Measurements on ErVO4 (I41/amd) find a C11 of 256.6 GPa (Brillouin scattering), a C12 of 53 GPa (Brillouin scattering) and a C13 of 79 GPa (Brillouin scattering). We ran vdW-DF3-opt2 on zircon ErVO4 and found that its aggregate shear modulus is 54.4 GPa, its polycrystalline Young's modulus E is 145 GPa, its isotropic Poisson's ratio is 0.333, its C11 is 267 GPa, its C12 is 54.1 GPa and its C13 is 88.9 GPa. In experiments on Sc (P63/mmc), the shear modulus is 29.1 GPa (CRC handbook value), the Young's modulus is 75.2 GPa (298 K), the Poisson's ratio is 0.279 (α), the C11 is 95 GPa, the C12 is 45.7 GPa (α, hexagonal close-packed, single crystal, 293 K, adiabatic) and the C13 is 29.4 GPa (α, close-packed hexagonal, single crystal, 300 K). We ran r2SCANh on α-Sc and found that its aggregate shear modulus is 41.4 GPa, its polycrystalline Young's modulus E is 101 GPa, its isotropic Poisson's ratio is 0.216, its C11 is 117 GPa, its C12 is 44.5 GPa and its C13 is 17.9 GPa. Experimentally, Y3Fe5O12 (Ia-3d) has a shear modulus of 78.33 GPa (garnet, cubic, 293 K, Hill average of single-crystal constants, ultrasonic pulse), a Young's modulus of 201.7 GPa (garnet, 296 K, Hill average of single-crystal stiffnesses), a Poisson's ratio of 0.295 (garnet, 298 K, Hill average of single-crystal stiffnesses), a C11 of 268 GPa (298 K, ultrasonic velocities) and a C12 of 110.6 GPa (garnet, 298 K). When YIG (Y3Fe5O12) is calculated with DFT (LDA), the aggregate shear modulus is 71.9 GPa, the polycrystalline Young's modulus E is 189 GPa, the isotropic Poisson's ratio is 0.317, the C11 is 270 GPa, the C12 is 123 GPa and the C13 is 123 GPa. Measurements on Bi2Se3 (rhombohedral, R-3m) find a Young's modulus of 58.6 GPa (298 K, 360 nm polycrystalline (001)-oriented film on sapphire, nanoindentation). We ran OFR2 on alpha-Bi2Se3 and found that its aggregate shear modulus is 18.7 GPa, its polycrystalline Young's modulus E is 46.4 GPa, its isotropic Poisson's ratio is 0.240, its C11 is 81.6 GPa, its C12 is 23.6 GPa and its C13 is 16.5 GPa. When orthorhombic BaMnF4 [Cmc2_1, #36] is calculated with LAK, the aggregate shear modulus is 23.7 GPa, the polycrystalline Young's modulus E is 62.9 GPa, the isotropic Poisson's ratio is 0.330, the C11 is 147 GPa, the C12 is 43.4 GPa and the C13 is 64.4 GPa. In the lab, MnF2 (P42/mnm) shows a shear modulus of 30.84 GPa (rutile, 298 K, Hill average from single-crystal elastic constants, resonance), a Poisson's ratio of 0.341 (rutile, 300 K, Hill average of single-crystal constants, pulse ultrasonic), a C11 of 103 GPa (rutile, single crystal, ultrasonic light diffraction), a C12 of 82 GPa (single crystal, 200 K, ultrasonic velocity) and a C13 of 72.6 GPa (single crystal, 200 K, ultrasonic velocity). When rutile MnF2 [P42/mnm] is calculated with LAK, the aggregate shear modulus is 25.6 GPa, the polycrystalline Young's modulus E is 70.8 GPa, the isotropic Poisson's ratio is 0.383, the C11 is 110 GPa, the C12 is 98.7 GPa and the C13 is 81.8 GPa. Experimentally, ZnSnAs2 (I-42d) has a Young's modulus of 98 GPa. We ran PBE+D3 on chalcopyrite ZnSnAs2 [I-42d] and found that its aggregate shear modulus is 31.5 GPa, its polycrystalline Young's modulus E is 80.4 GPa, its isotropic Poisson's ratio is 0.275, its C11 is 86.0 GPa, its C12 is 46.5 GPa and its C13 is 45.9 GPa. When NbO2 (I41/a) is measured, the shear modulus is 97.19 GPa (tetragonal, 296 K, Hill average from single-crystal constants, ultrasonic pulse), the Poisson's ratio is 0.319 (tetragonal, 296 K, Hill average from single-crystal constants, ultrasonic pulse), the C11 is 433 GPa (low-temperature phase (distorted rutile), at low temperature), the C12 is 93 GPa (single crystal, 293 K) and the C13 is 173 GPa (295 K, ultrasonic velocities). When α-NbO2 is calculated with LAK, the aggregate shear modulus is 89.6 GPa, the polycrystalline Young's modulus E is 236 GPa, the isotropic Poisson's ratio is 0.320, the C11 is 368 GPa, the C12 is 127 GPa and the C13 is 154 GPa.